[PBEsol] GdRu2Ge2 (I4/mmm), +1% biaxial strain in the (001) plane: magnetization M = 1.4 Bohr magnetons per atom; vs experiment: unstrained GdRu2Ge2 (I4/mmm): saturation moment per atom = 1.4 μB (in a saturating field, 2 K, vibrating-sample magnetometry)